GeSi4C5 in R3m, at 1.5 GPa by DFT-LDA => calculated bandgap energy 0.00 eV
NaLaHf2O6 in P4/mmm by MACE-MPA-0 (machine-learned potential) => single-crystal elastic constant C44 61.03 GPa, Poisson's ratio (Voigt–Reuss–Hill average) 0.301, longitudinal wave speed cL in a polycrystal 6.153 km s⁻¹, transverse acoustic velocity vT in polycrystalline form 3.282 km s⁻¹, θD from elastic constants 454.6 K
Ga4Al2N3P3 in P3m1, +2% biaxial strain in the (0001) plane, other dimensions held by CHGNet 0.3.0 (machine-learned potential) => total energy per atom referenced to zero strain 6.718 meV per atom, average in-plane normal stress (+ tensile, − compressive) 3.368 GPa
SrHfSb2Te2 in P4mm, -0.75% biaxial strain in the (100) plane by PET-OMAD-S+D3(BJ) (machine-learned potential) => mean atomic volume 26.0 Å³ per atom
2H-SiC in P63mc, +2.4% biaxial strain in the (10-10) plane, other dimensions held by PET-MAD-S 1.6 (machine-learned potential) => lowest zone-centre optic mode frequency (negative when imaginary) 262.0 cm^-1
NbMoSSe3 in P3m1 by optB88-vdW => E_f -0.84 eV atom⁻¹
NaRbSn2I6 in P4/mmm by PBE+D3(BJ) (remark: doubtful; without LO-TO splitting) => highest-frequency Γ mode without LO–TO splitting 354 cm^-1
3R-tungsten disulfide, -1% uniaxial strain along [0001] by PBE+D3(BJ) => CBM effective mass 0.53 m₀
NbMoS3Se in P3m1, at 4.5 GPa by PBE+D3(BJ) => mean atomic volume 17.3 Å³ per atom
ordered Ge0.2Si0.8 in R3m, -2% uniaxial strain along [0001] by Tersoff (force field) => total energy per atom referenced to zero strain 4.310 meV per atom, uniaxial stress (tension positive) -3.360 GPa
platinum in Fm-3m by r2SCAN meta-GGA => mean atomic volume 15.3 Å³ per atom; vs experimental value: volume = 15.08 Å³/atom (diffraction)
Ca2CuFeO4 in P4/mmm by SevenNet-l3i5 (machine-learned potential) (remark: without LO-TO splitting) => highest-frequency Γ mode without LO–TO splitting 526 cm^-1
CrMnV2O8 in C2/m by SCAN => largest local magnetic moment (spin contribution) 3.582 Bohr magnetons
PtSiCSn in P3m1, at 6 GPa by r²SCAN+SOC => DOS near EF (about ±0.2 eV) 0.284 states/eV per atom
BaK3 in Fm-3m by PBE+D4 => lowest zone-centre optic mode frequency (negative when imaginary) 58.74 cm^-1
LiPd2Sb in Fm-3m by rev-vdW-DF2 => mean atomic volume 16.5 Å³ per atom